Calculated properties

Ba4H4ICl3 (I4mm) by DFT (LDA) → computed band gap 3.0 eV
N3Cl (Cmc21), at 2 GPa by HISS → computed band gap 4.4 eV
Ba-Pt compound BaPt (#166) by DFT-HSE06 → computed band gap 0.0 eV
chromium gallium oxide CrGa2O4 (#164) by DFT-r2SCAN → computed band gap 0.0 eV
magnesium beryllium selenide MgBe2Se3 (#9) by DFT-HSE06 → computed band gap 3.6 eV
MnCo2Ni2 (C2/m) by HISS → computed band gap 0.0 eV
MgGaAlSeSTe2 (#1), ε_biax = +0.5% in the (010) plane by GW (G0W0@r2SCAN) → computed band gap 3.2 eV
LiNi2IO6 (#146) by PBEsol+DMFT → computed band gap 2.9 eV
lithium zinc germanide LiZnGe (#216) by DFT-r2SCAN → computed band gap 0.0 eV
hafnium molybdenum vanadium carbide Hf2Mo3VC6 (#156), fixed Hf2Ta3VC6 cell by DFT-HSE06 → computed band gap 0.0 eV
beryllium magnesium telluride Be3MgTe4 (#215) by GLLB-SC → computed band gap 3.5 eV
scandium gold selenide ScAuSe2 (#164) by DFT-PBEsol (remark: doubtful: the gap is so narrow that the bands may be crossed or inverted) → computed band gap 0.1 eV
Ag2Al2STeSe2 (#5), ε_biax = -1% in the (001) plane by DFT-HSE06 → computed band gap 2.4 eV
LaPd2Ga3 (P6/mmm) by OFR2 → computed band gap 0.0 eV
WTiGeSi3 (P4/mmm) by DFT-HSE06 → computed band gap 0.0 eV
gallium aluminum nitride GaAl2N3 (#119), under 1.5 GPa pressure by DFT-HSE06 → computed band gap 4.5 eV [expt.: GaAl2N3 (alloy, P63mc): band gap 4.87 eV (film, optical transmittance and reflectance)]